Formula & Space group & System & Theory & Remark & CBM depth below vacuum [eV] & experimental value \\
\hline
1T-SnSSe & - & freestanding sheet, 2 layers thick & LDA & doubtful & 5.84 & - \\
rutile HfO$_{2}$ & P4$_{2}$/mnm, #136 & (001) slab, 9.6 Å thick film & LDA & - & 2.48 & HfO2 (phase not stated): electron affinity = 2.7 eV \\
Bi$_{3}$SbSeTe$_{5}$ & Cm, #8 & freestanding sheet, 3 layers thick & r²SCAN+D3(BJ) & doubtful & 4.24 & - \\
chalcopyrite ZnGeP$_{2}$ & - & (110) slab, 5.8 Å thick film & PBE+D3 & - & 5.05 & ZnGeP2 (I-42d): electron affinity = 3.58 eV \\
Sc$_{2}$O$_{3}$ & R$\bar{3}$c, #167 & (10$\bar{1}$1) slab, 4.4 Å thick film & GGA-PBE & - & 1.96 & - \\
HgSO$_{4}$ & - & Ga$_{\mathrm{Hg}}$ in a sheet, 1-in-4 replacement & MS2 & doubtful & 5.94 & - \\
In2AlAs2Sb & P3m1 & (11-20) surface, 6.5 Å film & HSE & - & 4.50 & - \\
Ga2Al2SiO8 & C2/m & (001) surface, 7.5 Å film & GGA-PBE & - & 5.10 & - \\
ordered In$_{0.4}$Ga$_{0.4}$Al$_{0.2}$P & R3m, #160 & (11$\bar{2}$0) slab, 4.0 Å thick film & GGA-PBE & - & 3.67 & - \\
Sc$_{2}$Te$_{3}$ & - & freestanding sheet & GGA-PBEsol & - & 4.76 & - \\
ordered Sn$_{0.5}$Ge$_{0.5}$O$_{2}$ & Cmmm, #65 & (100) slab, 12.9 Å thick film & GGA-PBEsol & - & 7.17 & - \\
α-GeSe & - & freestanding sheet, 3 layers thick & HSE & - & 3.44 & GeSe (Pnma): electron affinity = 4.27 eV (ionisation energy less the band gap) \\
MoSTe & P$\bar{3}$m1, #164 & freestanding sheet, 1-layer-thick film & vdW-DF-cx & doubtful & 3.32 & - \\
Zn2STe & R3m & (11-20) surface, 8.1 Å film & GGA-PBEsol & - & 3.61 & - \\
HfSnSe4 & C2/m & sheet, 2 layers & HSE06@PBE & - & 4.96 & - \\
rock-salt ScN & Fm$\bar{3}$m, #225 & (001) slab, 4.5 Å thick film & GGA-PBEsol & - & 2.99 & - \\
SnPb2Se2Te & Immm & (100) surface, 4.3 Å film & GGA-PBEsol & - & 3.58 & - \\
wurtzite HgSe & P6$_{3}$mc, #186 & (11$\bar{2}$0) slab, 8.9 Å thick film & GGA-PBE & - & 4.66 & - \\
rock-salt RbBr & Fm-3m & (001) surface, 10.2 Å film & HSE & - & 1.26 & - \\
CdZnTe2 & P3m1 & (11-20) surface, 8.8 Å film & PBE0@PBE & - & 3.04 & - \\
CdZnNCl & R3m & (11-20) surface, 6.9 Å film & GGA-PBEsol & - & 3.98 & - \\
Ga$_{2}$O$_{3}$ & - & (100) thin film, around 12 Å in thickness & RPBE & - & 4.76 & - \\
InN & - & (10$\bar{1}$0) thin film, approximately 12 Å thick, with Ga on the outermost In sites & GGA-PBE & - & 5.02 & - \\
ScAlO$_{3}$ & R3c, #161 & (11$\bar{2}$0) slab, 7.6 Å thick film & GGA-PBEsol & - & 2.87 & - \\
HfTiO4 & P21212 & (010) surface, 10.1 Å film & PBE+U & - & 3.42 & - \\
ZrS2 & P63mc & sheet, 2 layers & r²SCAN+rVV10 & - & 5.35 & - \\
B1 AlN & - & (110) slab, 5.7 Å thick film & GGA-PBEsol & - & 3.86 & AlN (P63mc): electron affinity = 1.9 eV \\
ZnS & - & (10-10) film, about 10 Å thick, with Se for the outermost S & LDA & - & 4.16 & - \\
ordered GaTe$_{0.5}$Se$_{0.5}$ & - & freestanding sheet & HSE06@PBE & doubtful & 4.03 & - \\
LiBeAs & P4/nmm, #129 & (001) slab, 6.1 Å thick film & PBE0@PBE & - & 1.37 & - \\
YSc$_{4}$N$_{5}$ & I4/m, #87 & (110) slab, 10.2 Å thick film & GGA-PBE & - & 3.34 & - \\
alpha-quartz GeO2 & P3221 & (0001) surface, 5.7 Å film & r²SCAN & - & 5.80 & - \\